Simulation summary

## zircon-type thulium phosphate
optB86b-vdW results
atomic volume: 11.6 A^3/atom
lab value: volume = 11.62 Å³/atom (diffraction)

## cotunnite-type PbBr2 (space group Pnma)
optB88-vdW results
atomic volume: 31.0 A^3/atom
lab value: volume = 30.34 Å³/atom (diffraction)

## ilmenite sodium bismuthate
r2SCAN meta-GGA results
atomic volume: 14.4 A^3/atom
lab value: volume = 14.31 Å³/atom (diffraction)

## GdScS<sub>3</sub> (space group Pnma)
DFT (PBEsol) results
atomic volume: 20.7 A^3/atom
lab value: volume = 21.24 Å³/atom (diffraction)